Calculated properties

h-BN by rev-vdW-DF2 => average volume per atom 8.9 Å3/atom [measured: volume 9.04 Å³/atom (diffraction)]
2H-WSe2, at 2 GPa by LDA => average volume per atom 18.9 Å3/atom [measured: WSe2 (P63/mmc) at ambient pressure: volume 20.26 Å³/atom (diffraction)]